Computed values

* V2Au3P3 (Pmmn, No. 59): r²SCAN+rVV10 (remark: the magnetic order is undecided) magnetic moment 0.0 μB/atom
* Cu4Si3O10 (I41/amd, No. 141): r²SCAN+U theoretical least direct gap 2.41 eV
* Co5Al4 (I4/mmm, No. 139): r2SCAN meta-GGA density 6.50 g/cm³, energy above competing phases 35 meV/atom, cohesive energy 4.67 eV/atom, states at Fermi level 0.41 per eV per atom
* Hf5C2 (I41/a, No. 88): r2SCAN meta-GGA volume 17 Å³/atom
* La2MnIrN4 (P21/m, No. 11): r2SCAN meta-GGA largest atomic moment 2.25 μB, magnetisation 0.00 T, size of the spin polarisation at Fermi level 0.00 %, lead of parallel spins over the best other order -7 meV per magnetic atom
* ZrTiVO6 (Pca21, No. 29): r²SCAN+U (remark: the magnetic order is undecided) magnetic moment 0.1 μB/atom
* InZrRuO6 (P312, No. 149): r²SCAN+U magnetic moment 0.0 μB/atom
* WMn2B4 (Imm2, No. 44): r2SCAN meta-GGA volume 9 Å³/atom
* PaSn (Fm-3m, No. 225), NSP calculation: r²SCAN+rVV10 formation energy 0.0 eV/atom
* Cu5CoSc6O13 (Amm2): r²SCAN+U gain of the lowest order found, collinear or not, over the try's own 0.0 meV per magnetic atom, gain of a non-collinear order with the crystal held 0.0 meV per magnetic atom, gain of a non-collinear order over the lowest collinear one 0.0 meV per magnetic atom, gain of a non-coplanar order over the lowest flat or collinear one 0.0 meV per magnetic atom, lead of the lowest order, collinear or not, over parallel spins 250 meV per magnetic atom, magnetisation with spins free to turn 0.00 T
* ZnCoO2 (Pmn21, No. 31): r²SCAN+U gain of a spin spiral over the lowest collinear order 0.0 meV per magnetic atom, twist of the spin spiral 0 ° per nm, angle from collinear of the spiral's nearest spins that turn 0.00 °
* manganese ferrite (P3m1, No. 156): r²SCAN+U+rVV10 largest atomic moment 4.06 μB, magnetisation 0.00 T, lead of parallel spins over the best other order -237 meV per magnetic atom [experimental value: MnFe2O4 (spinel, Fd-3m): ordered moment 4.6 μB (for Mn, 4.2 K, tetrahedral A site, neutron diffraction), saturation magnetisation 0.503 T (293 K)]
* Hf3Te5 (C2/m, No. 12): r²SCAN+rVV10 volume 34 Å³/atom
* Nb2VO5 (C2/c, No. 15): r²SCAN+U density 5.61 g/cm³, energy above competing phases 98 meV/atom
* Ni3MoO6 (C2, No. 5): r²SCAN+U density 5.66 g/cm³, energy above competing phases 150 meV/atom
* Fe9B (P63/mmc, No. 194): r2SCAN meta-GGA volume 11 Å³/atom
* Sr4ScO5 (P-1, No. 2): r2SCAN meta-GGA volume 16 Å³/atom
* Mg2HgCdTe4 (I-4, No. 82): GLLB-SC theoretical band gap in GLLB-SC 2.26 eV
* Mg5MnV2O8 (Pm, No. 6): r²SCAN+U bulk modulus 170 GPa
* Gd6WO12 (R-3): r2SCAN meta-GGA shear modulus 68 GPa, Young's modulus 178 GPa
* NiTeO4 (P21/c, No. 14): r²SCAN+U formation energy -1.2 eV/atom
* LaZr2TiN5 (Pnma, No. 62): r2SCAN meta-GGA volume 13 Å³/atom
* LaAuSb2 (P4/nmm): r²SCAN+rVV10 formation energy -0.9 eV/atom
* SnNbO3 (P-1, No. 2), NSP calculation: r²SCAN+rVV10 density 5.96 g/cm³, cohesive energy 6.09 eV/atom, states at Fermi level 0.081 per eV per atom
* ZrAgIn (F-43m): r2SCAN meta-GGA theoretical least direct gap 0.22 eV
* YInN2 (Pmn21): r2SCAN meta-GGA magnetic moment 0.0 μB/atom
* LaIrSi (P4/nmm): r²SCAN+rVV10 volume 22 Å³/atom [experimental value: LaIrSi (P213): volume 21.47 Å³/atom (diffraction)]
* MgAgBi (F-43m, No. 216): r²SCAN+rVV10 density 7.24 g/cm³, cohesive energy 2.57 eV/atom, states at Fermi level 0.018 per eV per atom
* PtIn2Se5 (I-4m2, No. 119): r2SCAN meta-GGA volume 26 Å³/atom
* Ni2O(OH)2 (R-3m, No. 166): HSE06+D3 volume 8 Å³/atom
* BaNiInO4 (R-3, No. 148): r²SCAN+U formation energy -1.9 eV/atom
* Fe4Ir (I4/m, No. 87), (501) facet: r2SCAN meta-GGA surface energy 2.7 J/m2